Simulation summary

Crystal	Symmetry	System	observed	Functional	Magnetization M [Bohr magnetons per atom]
hafnium vanadium selenide HfVSe4	P2/m	at the lattice parameters of HfTaSe4	-	PBE+D3(BJ)	0.19
intermetallic FeCoPtNi	Pmmm	-	FeCoPtNi (alloy, Fm-3m): saturation moment per atom = 1.452 μB (50 K, isothermal magnetization)	r²SCAN	1.48
rubidium manganese zirconium fluoride Rb2Mn3ZrF12	R-3m	-	-	PBE+U	0.28
intermetallic LaVZn2	P4/mmm	at the lattice parameters of LaMnZn2	-	RPBE	0.40
SbVSe4	P63/mmc	-	-	LDA	0.17
NiIBr	-	two-dimensional (2D) nanosheet, +1% in-plane biaxial strain	-	r²SCAN	0.67
scandium bismuth manganese oxide ScBiMn2O6	R3	-	-	r²SCAN	0.80
intermetallic Mn3Ga	Pm-3m	-	Mn3Ga (D0_22, I4/mmm): saturation moment per atom = 0.1 μB	AM05	1.09